compound & space group & system & method & remark & result & lab value \\
\hline
rhombohedral potassium azide (KN3) & No. 166 & +6.75% shear strain between [1-100] and [11-20] & DD-RSH-CAM & - & calculated band gap 8.0 eV & - \\
B2 cobalt aluminide & - & +1.5% shear strain between [001] and [110] & PET-OMat-S (machine-learned potential) & - & lowest optical phonon at the zone centre (negative if imaginary) 315.4 cm⁻¹ & - \\
tetragonal ordered Ge0.625Si0.375 & No. 115 & - & DFT (r2SCAN) & - & formation energy 0.0 eV per atom & - \\
hexagonal AuNd2Si2Zn & No. 187 & at 4 GPa & PET-OMat-S (machine-learned potential) & - & volume 21 Å³ per atom & - \\
SrRhZn & P-6m2 & - & DFT (r2SCAN) & - & volume 23 Å³ per atom & - \\
CaTiF6 & Fm-3m & -1% uniaxial strain along [110] & DFT (PBEsol) & - & calculated band gap 4.9 eV & - \\
monoclinic C3N6Y2 & No. 12 & - & PET-OMAD-S (machine-learned potential) & - & volume 12 Å³ per atom & - \\
orthorhombic La2PdPt & No. 38 & - & rev-vdW-DF2 & doubtful: it includes the strain energy of another functional's geometry & formation energy -1.0 eV per atom & - \\
tetragonal AlCuIrZn & No. 119 & on the lattice of IrCuZnGa & hybrid DFT (HSE06) & without LO-TO splitting & highest zone-center phonon frequency 296 cm⁻¹ & - \\
orthorhombic AgCu3Sr2Te4 & No. 21 & - & optPBE-vdW & doubtful: the cell and its end members may not have kept one structure & energy of mixing from SrAg2Te2 and SrCu2Te2 in the I4/mmm structure 15.92 meV/atom & - \\
orthorhombic Al2As2InP & No. 44 & at 1 GPa & DFT-LDA & - & calculated smallest direct gap 1.592 eV & - \\
Be2HgZnSe4 & Cm & +1.8% shear strain between [100] and [010] & DFT (r2SCAN) & - & static dielectric constant 11 & - \\
orthorhombic GeLuRu2Si & No. 42 & - & DFT (r2SCAN) & - & volume 17 Å³ per atom & - \\
tetragonal CaGePRu2 & No. 107 & - & DFT (PBEsol) & - & lowest optical phonon at the zone centre (negative if imaginary) 158.6 cm⁻¹; resistivity from phonons at 300 K (in the basal plane) 27.78 μΩ cm; resistivity from phonons at 300 K (along c) 19.94 μΩ cm; electron-phonon coupling constant λ 0.322; electrons' mean free path at 300 K 6.634 nm & - \\
monoclinic ordered Hf0.25Zr0.25Ti0.5Ge0.5Si1.5 & No. 5 & - & DFT (r2SCAN) & - & mean distance from Hf to its 10 nearest neighbours 2.772 Å; mean distance from Zr to its 10 nearest neighbours 2.786 Å & - \\
monoclinic ordered CdSnAs0.5Sb1.5 & No. 5 & +3% uniaxial strain along [100] & B3LYP+SOC & doubtful: the k-mesh, or the interpolation on it, may be too coarse & calculated band gap 0.4 eV & - \\
cubic N3Sc4 & No. 221 & - & hybrid DFT (HSE06) & - & lowest optical phonon at the zone centre (negative if imaginary) 245.9 cm⁻¹ & - \\
Mg6Ga2N & Fm-3m & - & DFT (PBEsol) & - & volume 18 Å³ per atom & - \\
ZrTi7N4 & Imm2 & - & DFT (r2SCAN) & - & density of states within about 0.4 eV of the Fermi level 0.473 states/eV per atom; highest zone-centre vibration of the computed cell 628.0 cm⁻¹; energy of mixing from Zr2N and Ti2N in the P42/mnm structure 31.38 meV/atom & - \\
hexagonal RbS2Y & No. 194 & - & r²SCAN50+SOC & - & volume 27 Å³ per atom & RbS2Y (R-3m): volume = 26.95 Å³/atom (302 K, diffraction) \\
rhombohedral OPt3S5 & No. 146 & - & HSE06+D3(BJ) & - & volume 16 Å³ per atom & - \\
trigonal rubidium tellurite (Rb2TeO3) & No. 150 & -0.75% biaxial strain in the (0001) plane & hybrid DFT (HSE06) & without LO-TO splitting & highest zone-center phonon frequency 792 cm⁻¹ & - \\
tetragonal lithium peroxide (LiO) & No. 136 & at 12 GPa & HSE06+BSE & - & binding energy of the lowest direct exciton 3.574 eV; energy of the lowest bright exciton 4.930 eV & - \\
L12 InPt3 & No. 221 & - & DFT (r2SCAN) & - & lowest optical phonon at the zone centre (negative if imaginary) 99.00 cm⁻¹; electron-phonon coupling constant λ 0.434; electrons' mean free path at 300 K 5.458 nm & - \\